Computed values

Measurements on unstrained BiNiO3 (triclinic distorted perovskite, P-1) find a band gap of 1.1 eV (powder, soft X-ray emission and absorption). When bismuth nickel oxide (#161) (-1% uniaxial strain along [0001]) is calculated with HSE06, the calculated bandgap is 0.00 eV. When TiTaNiCu<sub>2</sub> (#129) (-3.6% biaxial strain in the (110) plane) is calculated with BLYP, the DOS near E<sub>F</sub> (about ±0.2 eV) is 0.622 states/eV per atom, the elastic strain energy is 37.68 meV/atom and the half-trace of the in-plane stress tensor (compression negative) is -12.74 GPa. We ran LDA on Mg<sub>4</sub>IrNiIn<sub>2</sub> (#187) and found that its volume per atom is 18.1 Å^3/atom. Experiment gives unstrained SiC (P3m1) a volume of 10.33 Å³/atom (diffraction). We ran Tersoff (force field) on 21R-SiC (R3m) (-3% uniaxial strain along [1-100]) and found that its volume per atom is 10.2 Å^3/atom. When Ag<sub>2</sub>Cu<sub>3</sub> (#139) is calculated with EAM (force field) (remark: without LO-TO splitting), the top zone-centre optical mode is 214 cm^-1. We ran SevenNet-0 (machine-learned potential) on CaScSeS (R3m) (remark: without LO-TO splitting) and found that its top zone-centre optical mode is 238 cm^-1. When In3GaTeSe3 (Cm) is calculated with PET-OMAD-S+D3(BJ) (machine-learned potential), the volume per atom is 27.4 Å^3/atom. We ran rVV10 on TiPtS2Se2 (P-3m1) (-2.25% biaxial strain in the (11-20) plane) and found that its volume per atom is 20.5 Å^3/atom. We ran M06-2X on Hg<sub>6</sub>STe<sub>5</sub> (#156) and found that its calculated minimum direct energy gap is 2.028 eV. When Y<sub>4</sub>AlSb<sub>5</sub> (#87) (on the lattice of Y4ScSb5) is calculated with r2SCAN, the average nearest-neighbor distance ⟨d<sub>NN</sub>⟩ is 2.996 Å and the mean distance d<sub>avg</sub> of the 6 nearest atoms from the Al site is 2.976 Å. When TiVInC (P63mc) is calculated with SevenNet-0 (machine-learned potential), the Hill-averaged shear modulus G<sub>H</sub> is 52.50 GPa, the VRH-averaged elastic modulus E is 139.7 GPa, the C<sub>11</sub> is 204.5 GPa, the C<sub>12</sub> is 105.2 GPa, the C<sub>13</sub> is 100.4 GPa and the C<sub>33</sub> is 217.4 GPa. When Hg4Se3S (Cc) is calculated with rev-vdW-DF2, the formation energy is -0.12 eV atom⁻¹.